Computed values

We ran r2SCAN on CoGa2 (P4/mmm) (remark: doubtful: it includes the strain energy of another functional's geometry) and found that its formation energy per atom is -0.2 eV atom⁻¹.

When Ga-site Zn (Zn(Ga)) (site 7 of 8) in ordered GaSe0.625S0.375 (P3m1) (1 of 24 replaced) is calculated with PBE+D3(BJ), the substitutional energy is 0.8 eV.

When a (010)-oriented surface of monoclinic KO3Cl (5.6 Å thick film) is calculated with r2SCAN, the calculated minimum direct band gap is 6.286 eV. In experiments on bulk KO3Cl (P21/m), the band gap is 8.0 eV (reflection and photoemission yield spectra).

We ran PBEsol on LiAgNb2Te6 (C2/m) and found that its formation energy per atom is -0.4 eV atom⁻¹.

We ran PET-OMAD-S (machine-learned potential) on a (110)-oriented surface of PbGe (F-43m) (11.4 Å thick film) and found that its surface energy σ is 0.6 J m⁻².

When a neutral Cd-on-Te antisite (Cd(Te)) (next to 4 Hg) in CdHg2Te3 (P3m1) (24-atom cell, μi = μi(pure element)) is calculated with PET-OMAD-S (machine-learned potential), the E_f is 1.5 eV.

We ran PBEsol+D3 on a freestanding sheet of BiSbTe3 (P21/m) (1 ML) and found that its calculated band gap is 0.9 eV.

When a (10-10)-oriented surface of wurtzite GaSb (3.8 Å thick film) is calculated with revPBE (remark: doubtful: it includes the strain energy of another functional's geometry), the surface energy σ is 0.3 J m⁻².

We ran HSE06@PBE on a freestanding sheet of SnGe2S3Se3 (P31m) (1 ML) and found that its calculated band gap is 1.0 eV.

When V substituting for Ti in HfTiC (Cmmm) (1 in 8) is calculated with r2SCAN, the a-axis lattice constant is 7.016 angstrom, the lattice constant b is 7.671 angstrom, the lattice parameter c is 3.238 angstrom, the average bond length at the dopant site (3 nearest neighbors) is 2.069 angstrom and the relative change in mean atomic volume is -1.072 %.

When Cl-site Te (Te(Cl)) (next to 2 K and 4 Na) in ordered Na0.5K0.5Cl (P4/mmm) (1 of 16 replaced) is calculated with PBE, the net μ_spin per cell is 0.998 μB and the largest local spin magnetic moment μ_spin is 0.443 μB.

We ran PBE on N substituting for O (site 4 of 4) in LaYNb2O8 (C2) (1 in 16) and found that its net μ_spin per cell is 1 μB.

When a neutral Sb-on-Ga antisite (Sb(Ga)) in GaBSb2 (R3m) (periodic cell with 28 atoms) is calculated with r2SCAN (remark: doubtful: the average over energy may be far from the value at the Fermi level itself, and can even change the other way), the electronic density of states near the Fermi level (within about 0.4 eV) is 0.110 states/eV per atom.

When a freestanding sheet of TaMoSe4 (Pmmn) (2-layer stack) is calculated with PBE+D3(BJ), the mean NN distance is 2.554 angstrom, the separation of the outermost nuclei along the surface normal is 9.685 angstrom and the average interlayer distance d is 6.303 angstrom.

We ran SevenNet-l3i5 (machine-learned potential) on ordered Zn3Mo0.5W0.5N4 (Pm) and found that its bulk modulus K is 126 GPa.

We ran PBE on a freestanding sheet of ordered Bi2Te1.5S1.5 and found that its conduction band minimum below the vacuum level is 5.1 eV.

We ran PBEsol on ordered Ge0.375Sn0.625 (Cm) and found that its ρ is 5.599 g cm⁻³, its mean NN distance is 2.606 angstrom, its a-axis lattice constant is 14.58 angstrom, its lattice constant b is 4.394 angstrom, its lattice parameter c is 7.623 angstrom and its β angle of the conventional unit cell is 99.82 deg.

We ran LDA on a freestanding sheet of TaSe2 (P63/mmc) (1 ML) and found that its cleavage energy Ecl is 0.2 J m⁻².

We ran r2SCAN on RbGeCl3 (P21/m) and found that its V/N is 31 Å^3/atom. Experiment gives RbGeCl3 (P21/m) a volume of 30.86 Å³/atom (diffraction).

When a neutral vacancy on the P sublattice (V(P)) (next to 6 In) in In2AlP3 (P-3m1) (periodic cell with 24 atoms) is calculated with revTPSS, the electronic density of states near the Fermi level (within about 0.4 eV) is 0.293 states/eV per atom.

We ran MACE-MPA-0 (machine-learned potential) on a neutral vacancy on the Te sublattice (V(Te)) (6-fold site) in a sheet of Sb2SSeTe (20-atom cell, μi = μi(pure element)) and found that its E_f is 1.1 eV.

When a neutral vacancy on the W sublattice (V(W)) in WP (I41md) (tungsten-rich, 36 atoms/cell) is calculated with PBEsol, the E_f is 0.4 eV.

When N substituting for O in InGaO3 (R-3) (1 in 24) is calculated with PBE, the net μ_spin per cell is 1 μB and the largest local spin magnetic moment μ_spin is 0.560 μB.

We ran r2SCAN on CoAg3 (Pm-3m) (remark: not the ground state) and found that its calculated band gap is 0.0 eV.